First-principles data

Formula  Space group  Case  Method  Remark  Result  lab value
orthorhombic lanthanum gallate  Pnma, orthorhombic  -  PBEsol  -  elastic constant C33 310 GPa; elastic constant C44 94.2 GPa; elastic constant C66 95.3 GPa  -
phenakite (beryllium silicate)  -  -  r2SCAN+rVV10  -  bulk modulus 193 GPa  bulk modulus = 201 GPa (phenakite, single crystal, isothermal, single-crystal XRD compression)
cotunnite-type stannous chloride  -  -  HSE06, corrected for spin-orbit coupling  -  calculated band gap 3.9 eV  band gap = 3.9 eV
alamosite (lead metasilicate)  -  -  PBE+D3  -  formation energy -2.2 eV per atom  formation enthalpy = -273.83 kcal/mol (alamosite)
dhcp lanthanum  -  -  B3LYP  -  volume 41 Å³ per atom  volume = 37.42 Å³/atom (diffraction)
orthorhombic CsTe<sub>3</sub>TmZn  Cmcm, orthorhombic  -  PBEsol  -  lattice constant a 4.320 Å; lattice constant b 16.778 Å; lattice constant c 11.399 Å  a = 4.347, b = 16.712, c = 11.516 Å (153 K, diffraction, on the paper's own axes)
hcp rhenium  P6<sub>3</sub>/mmc, hexagonal  -  revTPSS  -  longitudinal speed of sound 5.58 km/s; transverse speed of sound 3.03 km/s; Debye temperature 412 K  longitudinal speed of sound = 5360 m/s (hcp, 293 K), transverse speed of sound = 2.93 km/s (hcp), Debye temperature = 415 K (hcp)
tetragonal lanthanum tetraboride  P4/mbm, tetragonal  -  optB86b-vdW  -  volume 11 Å³ per atom  volume = 11.21 Å³/atom (diffraction)
orthorhombic Cs<sub>2</sub>MgSe<sub>8</sub>Sn<sub>3</sub>  P2<sub>1</sub>2<sub>1</sub>2<sub>1</sub>, orthorhombic  -  r2SCAN0  -  formation energy -0.9 eV per atom  -
beryllonite (sodium beryllium phosphate)  -  -  B3LYP  -  static dielectric constant 7  -
hexagonal barium hexaferrite  P6<sub>3</sub>/mmc, hexagonal  -  r²SCAN  -  spin moment of Fe 3.82 μB; spin moment of O 0.42 μB  ordered moment = 4.27 μB (single crystal, for Fe, 4 K, single-crystal neutron diffraction)
sulvanite Cu<sub>3</sub>S<sub>4</sub>V  -  -  PBE+U  -  lattice constant a 5.445 Å  a = 5.38 Å (H2_4, diffraction)
cubic cerium nitride  Fm-3m, cubic  -  optB86b-vdW  -  formation energy -1.6 eV per atom  formation enthalpy = -78.2 kcal/mol, or -1.7 eV/atom (298 K)
Heusler MnNi<sub>2</sub>Sn  -  -  LDA  -  spin moment of Ni 0.22 μB; spin moment of Mn 3.23 μB  -
CeRu2Si2  I4/mmm  -  AM05  -  bulk modulus 164 GPa  -
orthorhombic GdPd  Cmcm, orthorhombic  -  LDA  in its own antiferromagnetic order  net magnetic moment 0.0 μB per atom  -
inverse spinel cobalt gallate  Imma, orthorhombic  -  r2SCAN0  -  spin moment of Co 2.63 μB  -
Bi12TiO20  I23  -  r²SCAN  -  cohesive energy 4.18 eV per atom  -
BaMnO3  P63mc  -  AM05  without LO-TO splitting  highest zone-center phonon frequency 663 cm⁻¹  highest zone-centre phonon = 660 cm⁻¹ (single crystal, 295 K, Raman)
rock-salt CaS  Fm-3m  -  PBE  -  lattice constant a 5.712 Å  a = 5.69 Å (cubic)
monoclinic B<sub>2</sub>O<sub>10</sub>Pb<sub>4</sub>S  P2<sub>1</sub>/c, monoclinic  -  HSEsol  -  calculated band gap 4.1 eV  band gap = 4.03 eV (monoclinic)
tetragonal Ba<sub>3</sub>ClInS<sub>4</sub>  I4/mcm, tetragonal  -  HSE06+D3  -  calculated least direct gap 4.03 eV  -
LuNi2B2C  I4/mmm  -  vdW-DF3-opt2  -  isotropic shear modulus 76.2 GPa; isotropic Young's modulus 203 GPa; isotropic Poisson's ratio 0.329; elastic constant C11 285 GPa; elastic constant C12 169 GPa; elastic constant C13 139 GPa  C11 = 293.9 GPa (77 K, ultrasonic phase method), C12 = 163.4 GPa (77 K, ultrasonic phase method)
alpha-manganese sulfide  -  r²SCAN-relaxed geometry  G₀W₀@r2SCAN  -  calculated band gap 2.9 eV  -
orthorhombic Cs<sub>2</sub>HgSe<sub>2</sub>  Pbam, orthorhombic  -  r2SCAN+rVV10  -  lattice constant a 8.221 Å; lattice constant b 10.265 Å; lattice constant c 4.734 Å  a = 8.185, b = 10.33, c = 4.711 Å (100 K, diffraction, on the paper's own axes)
wolframite InTaO4  P2/c  -  r2SCAN+rVV10  -  formation energy -2.7 eV per atom  -
rhombohedral indium hydroxide  R-3, rhombohedral  -  r2SCAN+D3  -  volume 9 Å³ per atom  -
cubic Cu<sub>3</sub>LiS<sub>4</sub>Ti  P-43m, cubic  -  RPBE  -  formation energy -0.8 eV per atom  -
magnesite (magnesium carbonate)  -  -  HSE06  -  calculated band gap 7.2 eV  -
orthorhombic C<sub>3</sub>Fe<sub>7</sub>  Pnma, orthorhombic  -  rVV10  -  net magnetic moment 1.2 μB per atom  -
cubic palladium  Fm-3m, cubic  -  optB86b-vdW  -  volume 15 Å³ per atom  volume = 14.75 Å³/atom (diffraction)
spinel manganese ferrite  -  -  revPBE  -  net magnetic moment 0.7 μB per atom  saturation moment per atom = 0.643 μB (spinel, 0 K)